Crystal, Symmetry, System, Theory, Remark, Result, measured
GeSi2O6, C222, -, DFT-PBE, -, average volume per atom 15 Å³ per atom, -
NiCs2F6, Fm-3m, -, DFT-r2SCAN, -, harmonic mean of the directional hole effective masses 5.143 mₑ, -
Li8GeO6, P63cm, -, DFT (LDA), -, a-axis lattice constant 5.386 Å; c-axis lattice parameter 10.51 Å; density 2.821 g/cm^3; average nearest-neighbour interatomic distance 1.852 Å; minimum distance from O to its nearest neighbors 1.743 Å; longest O–neighbour distance in the first coordination sphere 2.182 Å, "a = 5.501, c = 10.722 Å (diffraction)"
MnMgSeTe, Pm, under uniaxial strain of -1% in the [001] direction, DFT-PBEsol, -, net spin moment 0.0 Bohr magnetons per atom, -
CrScH2, Pmmm, at the lattice parameters of ScVH2, DFT-PBEsol, -, DOS near EF (about ±0.2 eV) 0.621 states/eV per atom; average vF 2.718 10⁵ m/s; degree of spin polarisation around EF 10.00 %, -
Sn3SiGe5C9, P31m, -1% equibiaxial strain in (0001), DFT-PBEsol, -, relative change in the (0001) interplanar spacing 0.313 %, -
HgCdSSe, R3m, -, DFT-PBE, -, lowest optical phonon frequency at Γ (imaginary shown as negative) 28.22 cm^-1, -
CdS, P6_3mc, +1% equibiaxial strain in (10-10), Stillinger-Weber (force field), -, average volume per atom 25 Å³ per atom, unstrained CdS (F-43m): volume 24.81 Å³/atom (diffraction)
PdAg3, I4/mmm, -1.5% uniaxial strain along [001], DFT-PBE, without LO-TO splitting, highest phonon wavenumber at q = 0 (without LO–TO splitting) 176 cm^-1, -
InScN2, P4/mmm, -, DFT-PBEsol, doubtful, mean high-frequency relative permittivity 11.08, -
HfO2, P42/nmc, -0.75% biaxial strain in the (001) plane, SevenNet-0+D3(BJ) (machine-learned potential), -, average volume per atom 11 Å³ per atom, unstrained HfO2 (P21/c): volume 11.53 Å³/atom (diffraction)
cinnabar-type HgSe, -, -, GW (G0W0@PBE), -, theoretical min. direct gap 1.188 eV, HgSe (F-43m): band gap 0.0 eV (zero-gap material)